DFT results

[DFT-r2SCAN] Ca2Th2C5 (Pbam): ΔHf = -0.22 eV per atom
[DFT-r2SCAN] (116) tetragonal Sc₂NiAl₄Ge₂ surface (I4/mmm, #139), spin polarisation off: surface formation energy = 1.22 J m⁻²
[r2SCAN+D4] Bi (P-3m1), (0001) surface: surface formation energy = 0.21 J m⁻² [observed: Bi (phase not stated): mean surface energy = 0.521 J/m² (512 K, in vacuum or argon)]
[r2SCAN+rVV10] tetragonal LiPN₂ (I-42d, #122): mean atomic volume = 9.2 Å^3/atom [observed: volume = 9.31 Å³/atom (diffraction)]